DFT results

With GGA-PBEsol, we obtain for cubic HfAuF<sub>6</sub> (Fm-3m, No. 225) an average volume per atom of 19.2 Å³ per atom.

With TM, we obtain for monoclinic BeAs<sub>2</sub> (C2/c, No. 15) (P = 4 GPa) an average volume per atom of 17.7 Å³ per atom.

Calculations on monoclinic VFe<sub>2</sub>Pt<sub>2</sub> (C2/m, No. 12) (+2% strain applied along the [010] axis) with GGA-PBEsol (remark: doubtful) yield an average volume per atom of 13.2 Å³ per atom.

With MS-PBEl, we obtain for tetragonal HfPd<sub>2</sub>In (P4/mmm, No. 123) (+0.75% strain applied along the [100] axis) an average volume per atom of 18.0 Å³ per atom.

Calculations on Ti3VO8 (Immm) (+1.5% biaxial strain in the (100) plane) with SevenNet-0 (machine-learned potential) yield an average volume per atom of 10.8 Å³ per atom.

In experiments on Pt7Cu (Fm-3m) at ambient pressure, the volume is 14.77 Å³/atom (diffraction). Calculations on cubic Pt<sub>7</sub>Cu (Fm-3m, No. 225) (P = 2.5 GPa) with PET-OMAD-S (machine-learned potential) yield an average volume per atom of 14.5 Å³ per atom.

With GGA-PBEsol, we obtain for hexagonal LaAgSb (P6<sub>3</sub>/mmc, No. 194) an average volume per atom of 26.0 Å³ per atom.

Calculations on cubic NpAl<sub>3</sub> (Pm-3m, No. 221) with SevenNet-0 (machine-learned potential) (remark: not the ground state) yield an average volume per atom of 19.2 Å³ per atom.

In experiments on Nb3Ge (Pm-3n), the volume is 17.25 Å³/atom (diffraction). With GGA-PBEsol, we obtain for A15 niobium-germanium an average volume per atom of 16.6 Å³ per atom.

With BEEF-vdW, we obtain for tetragonal Li<sub>4</sub>PtO<sub>4</sub> (I4/m, No. 87) (remark: doubtful: it relaxed to a cell whose proportions differ from the given one's by over 8%) an average volume per atom of 10.7 Å³ per atom.

With GGA-PBEsol, we obtain for monoclinic BaMnAs<sub>2</sub>O<sub>8</sub> (C2/m, No. 12) an average volume per atom of 13.8 Å³ per atom.

Calculations on rhombohedral Rh<sub>2</sub>CoAgAl<sub>4</sub> (R-3m, No. 166) with PET-OMat-S (machine-learned potential) yield an average volume per atom of 13.8 Å³ per atom.

With SCAN+rVV10, we obtain for tetragonal YbPd<sub>2</sub>Pt (P4/mmm, No. 123) ((001) biaxial strain, ε = +1.6%) an average volume per atom of 15.9 Å³ per atom.

With GGA-PBEsol, we obtain for trigonal Sn<sub>5</sub>Ge<sub>6</sub>C (P3m1, No. 156) an average volume per atom of 25.8 Å³ per atom.

Calculations on SnBiSe3 (R-3) (+0.8% biaxial strain in the (0001) plane) with PET-OMat-S+D3(BJ) (machine-learned potential) yield an average volume per atom of 28.8 Å³ per atom.

Experimentally, C14H14Cl2N2OZn (P-1) has a volume of 11.29 Å³/atom (293 K, diffraction). Calculations on C14H14Cl2N2OZn (P-1) with HSE06+D3(BJ) (remark: doubtful: the cell isn't fully relaxed) yield an average volume per atom of 10.7 Å³ per atom.

With GGA-PBEsol, we obtain for PbCd2ZnSe4 (P1) (Cm order with 54% unlike pairs) an average volume per atom of 26.9 Å³ per atom.

Calculations on orthorhombic PbCd<sub>3</sub>SeTe<sub>3</sub> (Pmm2, No. 25) with r²SCAN yield an average volume per atom of 36.4 Å³ per atom.

Calculations on tetragonal YNbSe<sub>4</sub> (I4<sub>1</sub>/a, No. 88) (P = 6 GPa) with HSE yield an average volume per atom of 24.0 Å³ per atom.

With r2SCAN+SOC, we obtain for Hf4TaN4 (I4/m) an average volume per atom of 12.5 Å³ per atom.

In the lab, SrSnO3 (Pnma) at ambient pressure shows a volume of 13.13 Å³/atom (diffraction). Calculations on orthorhombic strontium stannate (Imma, No. 74) (P = 7.5 GPa) with HSE yield an average volume per atom of 12.7 Å³ per atom.

Experimentally, VSi2 (P6222) has a volume of 12.82 Å³/atom (diffraction). Calculations on hexagonal vanadium disilicide with GGA-PBEsol yield an average volume per atom of 12.4 Å³ per atom.

With r²SCAN, we obtain for trigonal Ca<sub>3</sub>Al<sub>3</sub>Sn<sub>2</sub>NbO<sub>14</sub> (P321, No. 150) an average volume per atom of 12.8 Å³ per atom.

Measurements on LiH2OCl (Cmcm) find a volume of 11.26 Å³/atom (173 K, diffraction). Calculations on orthorhombic LiH<sub>2</sub>OCl (Pmma, No. 51) with WC yield an average volume per atom of 11.1 Å³ per atom.

Calculations on rhombohedral GaBiSe<sub>2</sub> (R-3m, No. 166) with MACE-MPA-0 (machine-learned potential) yield an average volume per atom of 27.5 Å³ per atom.

With GGA-PBEsol, we obtain for ZrW2MoC4 (C2/m) an average volume per atom of 10.8 Å³ per atom.

As measured, unstrained ZnGeN2 (Pna21) has a volume of 11.40 Å³/atom (diffraction). Calculations on orthorhombic zinc germanium nitride (+2% strain applied along the [001] axis) with PET-MAD-S 1.6 (machine-learned potential) yield an average volume per atom of 11.5 Å³ per atom.

Experiment gives unstrained AgAlS2 (I-42d) a volume of 20.80 Å³/atom (diffraction). Calculations on chalcopyrite silver aluminum disulfide ((100) biaxial strain, ε = -1%) with PBEsol+D3 yield an average volume per atom of 20.4 Å³ per atom.

With HSE, we obtain for triclinic In<sub>2</sub>Ga<sub>2</sub>B<sub>4</sub>AsP<sub>7</sub> (P1, No. 1) (P1 configuration, 17% heteroatomic pairs) an average volume per atom of 16.8 Å³ per atom.

Calculations on triclinic C<sub>4</sub>H<sub>8</sub>N<sub>2</sub>O<sub>2</sub>Se (P-1, No. 2) (-1.5% strain applied along the [010] axis) with rVV10 yield an average volume per atom of 9.6 Å³ per atom.

With rVV10, we obtain for C5H4N2O3Se2 (P-1) (at 1.5 GPa) an average volume per atom of 11.0 Å³ per atom.

With SevenNet-0 (machine-learned potential), we obtain for monoclinic Mg<sub>3</sub>Y<sub>2</sub>LuN<sub>3</sub>O<sub>3</sub> (C2/m, No. 12) an average volume per atom of 13.0 Å³ per atom.